r²SCAN+rVV10 gives MgSn5S6 (space group P4mm) a hole mass (harmonic mean over directions) of 0.576 m_e. DFT-PBEsol predicts that InSc3N4 (space group R-3m) (-2% biaxial strain in the (0001) plane) has a lattice constant a of 3.143 Å, a lattice constant c of 31.42 Å, a density of 5.667 g/cm³, a mean distance to the nearest neighbour of 2.224 Å, a shortest distance from In to its first shell of neighbours of 2.284 Å and a longest distance from In to its first shell of neighbours of 2.284 Å. DFT-PBEsol predicts that alpha-B6O (-0.8% uniaxial strain along [1-100]) has a mean transverse strain of 0.127 %. rVV10 gives SnCdAg2O4 (space group P4mm) a calculated band gap of 0.00 eV. PET-OMat-S (machine-learned potential) predicts that Cu4Ni (space group R-3m) (-1.2% uniaxial strain along [0001]) has a volume of 11.5 Å³ per atom. PBE+D3(BJ) predicts that HfSiTe (space group P4/nmm) has a lattice constant a of 3.640 Å, a lattice constant c of 9.464 Å, a density of 8.852 g/cm³, a mean distance to the nearest neighbour of 2.745 Å, a shortest distance from Te to its first shell of neighbours of 2.894 Å and a longest distance from Te to its first shell of neighbours of 2.894 Å. Experiment gives it a = 3.67, c = 9.73 Å and a density of 8.47 g/cm³ (calculated from lattice parameters). PBE+D3(BJ) gives HfSSe (space group P3m1) (-1.5% biaxial strain in the (0001) plane) a lattice constant a of 3.605 Å, a lattice constant c of 5.946 Å, a density of 7.184 g/cm³, a mean distance to the nearest neighbour of 2.572 Å, a shortest distance from Hf to its first shell of neighbours of 2.529 Å and a longest distance from Hf to its first shell of neighbours of 2.659 Å. DFT-HSE06 predicts that NbScO4 (space group P-4m2) has a calculated band gap of 3.32 eV. When NbScO4 (monoclinic wolframite-type, P2/c) is measured, the band gap is 4.8 eV (powder, UV-vis diffuse reflectance). DFT-PBE gives Zn2Mg3O5 (space group R-3m) a hole mass (harmonic mean over directions) of 1.173 m_e. DFT-PBEsol predicts that TaNb3N4 (space group Pmm2) (remark: doubtful: it includes the strain energy of another functional's geometry) has a formation energy of -1.41 eV per atom. DFT (LDA) predicts that Nb2TaSrO6 (space group Amm2) (-1% biaxial strain in the (100) plane) has a volume of 12.1 Å³ per atom. DFT-PBE predicts that PtHfSi (space group F-43m) has an elastic constant C44 of 80.79 GPa, a Poisson's ratio (Hill average) of 0.322, a longitudinal speed of sound in a polycrystal of 4.614 km/s, a transverse speed of sound in a polycrystal of 2.364 km/s and an elastic Debye temperature of 296.1 K. DFT-PBEsol gives SrCaCd4Bi4 (space group P2/m) a formation energy of -0.35 eV per atom. DFT-PBE gives PdNiGeSi (space group P4mm) a volume of 14.0 Å³ per atom. HSE06@PBE predicts that Cs2ClBr (space group P4/mmm) has a calculated smallest direct gap of 5.568 eV. DFT-PBE gives Al4Pd3Ag3La2 (space group Amm2) (-1.6% biaxial strain in the (100) plane) a volume of 19.2 Å³ per atom.